PtV$_{5}$ (space group Cmmm) by HSE -> enthalpy of formation -0.37 eV/atom
Zn$_{3}$Sn$_{3}$Te$_{5}$Se (space group Cm) by r2SCAN+rVV10 -> enthalpy of formation -0.33 eV/atom
TiAuAl (space group F-43m) by r²SCAN -> enthalpy of formation -0.53 eV/atom
InCuBr$_{4}$ (space group I$\bar{4}$) by MS-PBEl (remark: doubtful: it includes the strain energy of another functional's geometry) -> enthalpy of formation -0.62 eV/atom
AlGaAsN (space group R3m) by GGA-PBEsol -> enthalpy of formation -0.31 eV/atom
gallium(III) arsenate (space group I4$_{1}$/amd) by MACE-MPA-0 (machine-learned potential) -> enthalpy of formation -1.42 eV/atom [expt.: GaAsO4 (P3121): formation enthalpy -240.6 kcal/mol, or -1.739 eV/atom (298 K)]
inverse Heusler NiFe$_{2}$Si by PET-OMat-S (machine-learned potential) -> enthalpy of formation -0.31 eV/atom
SnZrHf (space group P4/nmm) by GGA-PBEsol -> enthalpy of formation -0.46 eV/atom
K3RbBeSb2 (space group R3m) by r²SCAN -> enthalpy of formation -0.49 eV/atom
AlNi$_{4}$ZnP (space group P4/mmm) by SevenNet-0 (machine-learned potential) -> enthalpy of formation -0.47 eV/atom
InNi$_{2}$Pd (space group P4/mmm) by MACE-MPA-0 (machine-learned potential) -> enthalpy of formation -0.16 eV/atom
AgGaTeS (space group I212121) by r²SCAN -> enthalpy of formation -0.46 eV/atom
Mg4S2SeTe (space group Cm) by PET-OMAD-S (machine-learned potential) -> enthalpy of formation -1.22 eV/atom
HfPtZnCu (space group I-4m2) by GGA-PBEsol -> enthalpy of formation -0.49 eV/atom
trititanium aluminide (space group Pmmn) by PET-OMAD-S (machine-learned potential) -> enthalpy of formation -0.27 eV/atom [expt.: Ti3Al (P63/mmc): formation enthalpy -100 kJ/mol, or -0.26 eV/atom]
InVPF$_{6}$ (space group P3) by LDA (remark: doubtful: it includes the strain energy of another functional's geometry) -> enthalpy of formation -2.13 eV/atom